Simulation summary

niobium monoarsenide (I4$_1$md), -1.5% uniaxial deformation along [110]
functional: HSE06 hybrid DFT
volume per atom: 17.1 A^3/atom
measured: unstrained NbAs (I41md): volume = 17.39 Å³/atom (diffraction)

niobium tungsten selenide (NbWSe$_4$) (Pm)
functional: r²SCAN+D3(BJ)
volume per atom: 21.1 A^3/atom